{"formula": "ordered Ga0.5Al0.5N(110) surface", "sg": "P4/mmm", "case": "d_slab = 4.1 Å", "xc": "SevenNet-0+D3(BJ) (machine-learned potential)", "surface energy γ [J m⁻²]": 1.37}
{"formula": "Fe2AsCl", "sg": "P4mm", "case": "2D sheet, 1 monolayer", "xc": "LDA", "mean density of states in a window of roughly ±0.2 eV centred on EF [states/eV per atom]": 0.427, "spin polarization around the Fermi energy [%]": 39.68, "maximum atom-resolved spin moment [μ_B]": 2.505}
{"formula": "Ba2SbI", "sg": "P3m1", "case": "neutral Sb-on-I antisite defect, 36-site supercell, all Δμ = 0 relative to the elemental phases", "xc": "MACE-MPA-0 (machine-learned potential)", "defect formation enthalpy ΔHf [eV]": 2.60}
{"formula": "SiO2(110) surface", "sg": "I-4", "case": "d_slab = 12.5 Å", "xc": "PBE+D3(BJ)", "remark": "doubtful: it includes the strain energy of another functional's geometry", "surface energy γ [J m⁻²]": 1.63, "lab value": "SiO2 (amorphous): mean surface energy = 0.259 J/m² (296 K, surface in air, HF solution calorimetry)"}
{"formula": "ordered Sn0.5Ge0.5O2", "sg": "P-42_1m", "case": "vanadium substituting for Sn, with 12.5% vanadium", "xc": "PBEsol", "lattice parameter along the a axis [Å]": 4.578, "c [Å]": 6.085, "avg. dopant–NN distance (6 neighbors) [Å]": 1.944, "volumetric strain based on volume per atom [%]": -1.223}
{"formula": "PtHfGe2(100) surface", "sg": "Pmn2_1", "case": "d_slab = 7.6 Å", "xc": "PBEsol", "work function Φ [eV]": 4.43}
{"formula": "chalcopyrite AlAgS2", "xc": "rSCAN", "theoretical energy gap [eV]": 2.36, "lab value": "band gap = 3.19 eV (single crystal, 300 K, thermoreflectance)"}
{"formula": "SnGe2", "sg": "P-6m2", "case": "neutral Ge-on-Sn antisite (next to 3 Ge and 1 Sn), 36-atom cell", "xc": "PBE", "mean outward displacement of first-shell atoms from the defect site [Å]": -0.131, "maximum atomic displacement in the host lattice [Å]": 0.137}
{"formula": "CoP", "sg": "Pnma", "case": "(100) surface, 12.5 Å film", "xc": "vdW-DF2", "surface energy γ [J m⁻²]": 1.52}
{"formula": "PtAuSn2", "sg": "P-3m1", "case": "(11-20) surface, 8.6 Å film", "xc": "PET-OMAD-S (machine-learned potential)", "surface energy γ [J m⁻²]": 0.97}
{"formula": "Ni5TiBSi2", "sg": "Amm2", "xc": "MACE-MPA-0 (machine-learned potential)", "remark": "doubtful: the cell and its end members may not have kept one structure", "energy of mixing ΔE_mix (reference states: Ti6BSi2 and Ni6BSi2, both in space group P-62m) [meV/atom]": 51.73}
{"formula": "rutile ZnF2", "sg": "P4_2/mnm", "xc": "PBEsol", "lattice parameter along the a axis [Å]": 4.721, "c [Å]": 3.139, "mass per unit volume [g/cm3]": 4.908, "mean nearest-neighbour distance [Å]": 2.028, "average distance from Zn to its 6 nearest neighbors [Å]": 2.039, "lab value": "a = 4.72, c = 3.14 Å (rutile), density = 4.95 g/cm³ (298 K)"}
{"formula": "CsCl-type RbI", "case": "Ba substituting for Rb, 1 of 16 replaced", "xc": "PBEsol+D3", "remark": "doubtful", "total spin moment per cell [μ_B]": 0.250, "maximum atom-resolved spin moment [μ_B]": 0.028}
{"formula": "PtNi6", "sg": "C2/m", "case": "(100) surface, 15.0 Å film", "xc": "PBE", "mean density of states in a window of roughly ±0.2 eV centred on EF [states/eV per atom]": 1.626, "spin polarization around the Fermi energy [%]": -76.29, "maximum atom-resolved spin moment [μ_B]": 0.747}
{"formula": "WTiGe2Si2(110) surface", "sg": "F222", "case": "d_slab = 8.2 Å", "xc": "optB86b-vdW", "remark": "doubtful: it includes the strain energy of another functional's geometry", "surface energy γ [J m⁻²]": 2.06}
{"formula": "ordered Si0.5Ge0.5(100) surface", "sg": "C2/c", "case": "9.6 Å thick hydrogen-passivated film", "xc": "PBEsol", "distance between the slab's top and bottom atomic planes, not counting H [Å]": 7.157, "closest contact distance among atoms other than hydrogen [Å]": 2.347}
{"formula": "Al2Ga2C3(11-20) surface", "sg": "R-3m", "case": "d_slab = 6.7 Å", "xc": "PBE", "ionisation energy [eV]": 4.76}
{"formula": "Ru3LuC", "sg": "Cmmm", "case": "neutral Lu-on-Ru antisite defect (site 1 of 2), 30-atom supercell, +2.4% in-plane biaxial strain, (110)-oriented in the ordered crystal's frame, pure-element reservoirs", "xc": "PBEsol", "defect formation enthalpy ΔHf [eV]": 0.17}
{"formula": "VHf2C3", "sg": "P2/m", "case": "Sc substituting for Hf (site 2 of 3), with 12.5% scandium", "xc": "r2SCAN", "mean density of states in a window of roughly ±0.4 eV centred on EF [states/eV per atom]": 0.296}
{"formula": "AlSe", "sg": "C2/m", "case": "sheet, 2 layers", "xc": "PBEsol+D3(BJ)", "theoretical energy gap [eV]": 1.45}
{"formula": "ordered Ge1.5Si1.5C", "sg": "P3m1", "case": "neutral Si-on-Ge antisite defect (next to 1 Ge and 3 Si), 32-site supercell, all Δμ = 0 relative to the elemental phases", "xc": "PBE", "defect formation enthalpy ΔHf [eV]": -0.27}
{"formula": "BiNbLi2O6", "sg": "R-3", "xc": "r2SCAN", "hole effective mass mh* harmonically averaged over directions [mₑ]": 2.005, "G_Hill [GPa]": 84.52, "polycrystalline Young's modulus (Hill) [GPa]": 210.0, "second-order elastic constant C11 [GPa]": 243.4, "second-order elastic constant C12 [GPa]": 57.52}
{"formula": "CuZnS2", "sg": "P3m1", "case": "(11-20) surface, 3.7 Å film", "xc": "PET-OMat-S (machine-learned potential)", "surface energy γ [J m⁻²]": 0.34}
{"formula": "ordered Cd0.5Hg0.25Zn0.25S", "sg": "P3m1", "xc": "mBJ", "theoretical widest gap in the density of states around EF [eV]": 1.951, "theoretical occupied-unoccupied gap [eV]": 1.951}
{"formula": "CdTeMoO6", "sg": "P-42_1m", "case": "2D sheet, 1 monolayer", "xc": "r²SCAN+rVV10", "conduction band minimum below the vacuum level [eV]": 4.76}
{"formula": "ordered In0.2Ga0.4Al0.4P(100) surface", "sg": "Imm2", "case": "d_slab = 5.9 Å", "xc": "SevenNet-0+D3(BJ) (machine-learned potential)", "surface energy γ [J m⁻²]": 0.99}
{"formula": "Ga2CS(11-20) surface", "sg": "R3m", "case": "d_slab = 5.3 Å", "xc": "HSE06@PBE", "theoretical smallest direct gap [eV]": 1.273}
{"formula": "ordered Hf0.25Ti0.75Si", "sg": "Pm", "case": "Nb substituting for Ti (site 3 of 3), with 16.7% niobium", "xc": "PBE", "mean density of states in a window of roughly ±0.4 eV centred on EF [states/eV per atom]": 0.393}
{"formula": "ScGaN2", "sg": "P3m1", "case": "(11-20) surface, 8.4 Å film", "xc": "PBEsol", "surface energy γ [J m⁻²]": 1.45}
{"formula": "BN", "sg": "P-6m2", "case": "C substituting for N (site 1 of 2), 1 of 18 replaced", "xc": "rev-vdW-DF2", "substitution energy E_sub [eV]": 4.42}
{"formula": "K2S3", "sg": "Cmc2_1", "xc": "PBEsol", "mean atomic volume [A^3/atom]": 26.1, "lab value": "volume = 27.08 Å³/atom (diffraction)"}
{"formula": "Ni2Cu3", "sg": "Immm", "xc": "PET-OMat-S (machine-learned potential)", "mean atomic volume [A^3/atom]": 11.3}